formula	symmetry	system	functional	average volume per atom [Å³ per atom]	expt.
InAlPAs	R3m	-1.5% biaxial strain in the (0001) plane	LDA	23.1	-
wurtzite InP	-	-	PET-OMAD-S (machine-learned potential)	25.4	InP (F-43m): volume 25.41 Å³/atom (diffraction)
V₃Fe₃Co₂	P4̄m2	+1% biaxial strain parallel to (001)	PBEsol	11.5	-
Li₂FeCuO₄	I4̄m2	uniaxially strained by -1.5% along [001]	PET-OMat-S (machine-learned potential)	8.9	-
NbCrC	P3m1	-	LDA	11.4	-
NbO	Pm3̄m	+1% biaxial strain parallel to (001)	r2SCAN	12.7	unstrained NbO (Pm-3m): volume 12.44 Å³/atom (diffraction)
MoGeC₂	P3m1	uniaxially strained by +4.5% along [0001]	PET-MAD-S 1.6 (machine-learned potential)	12.6	-
Ba₂PbGeF₁₂	C2/m	-	PET-MAD-S 1.6 (machine-learned potential)	14.9	-
BaZnF4	R-3m	-	PET-OMat-S (machine-learned potential)	15.7	BaZnF4 (Cmc21): volume 14.83 Å³/atom (150 K, diffraction)
ordered Mg₀.₂Cd₀.₈O	R3m	-	PBE	15.9	-
ordered Ga₀.₇₅Al₀.₂₅N	Cm	+1% biaxial strain parallel to (100)	PBE	11.7	-
Nb5CN4	P-6m2	at 3 GPa	PBEsol	10.7	-
δ-WN	-	-	MS2	10.1	volume 10.23 Å³/atom (diffraction)
AgCuCl2	R3m	at 1.5 GPa	GFN1-xTB (tight binding)	23.0	-
TiSiC2	P63mc	-	LAK	12.0	-
MoNiCuAl	Pmmm	-1% biaxial strain parallel to (001)	PET-OMAD-S (machine-learned potential)	12.7	-
HfZr2TaO8	P-4m2	-2% biaxial strain in the (100) plane	PET-OMAD-S (machine-learned potential)	10.5	-
AgCu₂Sn	F4̄3m	at 4 GPa	PET-OMat-S (machine-learned potential)	15.8	-
ordered Sn₀.₂₅Ge₀.₇₅S	Pm	-	rev-vdW-DF2	21.9	-
CoCuInAl	P4mm	-	PET-OMat-S (machine-learned potential)	14.3	-
SrNbSbS6	P312	-1.5% uniaxial strain along [0001]	PBEsol	24.6	-
TiCrN₂	P3m1	uniaxially strained by +0.75% along [0001]	PET-OMat-S (machine-learned potential)	11.5	-
4H-ZnS	P63mc	+1.5% biaxial strain in the (0001) plane	LDA	19.0	unstrained ZnS (4-layer polytype, P63mc): volume 19.81 Å³/atom (diffraction)
CaF2-type NiSi₂	-	-	PBEsol	13.0	volume 13.17 Å³/atom (diffraction)
ordered Si₀.₅Ge₀.₅	R3̄m	-	GFN1-xTB (tight binding)	23.2	-
BaPd₅	P6/mmm	-	PBE	20.1	-
MgSiO₃	R3c	uniaxially strained by +1.5% along [0001]	MACE-MPA-0 (machine-learned potential)	8.7	unstrained MgSiO3 (Pbca): volume 10.40 Å³/atom (diffraction)
Ge3Si3N8	Cc	-	PET-OMAD-S (machine-learned potential)	11.4	-
ZnTe	F4̄3m	-	WC	29.0	volume 28.22 Å³/atom (diffraction)
TaPt₂Te₆	C2/m	at 3 GPa	r²SCAN+D3(BJ)	25.1	-
ordered Sc₀.₇₅In₀.₂₅N	Cmmm	-	PBE	11.9	-
NaBaHfBiO₆	P4/nmm	-	r2SCAN	14.3	-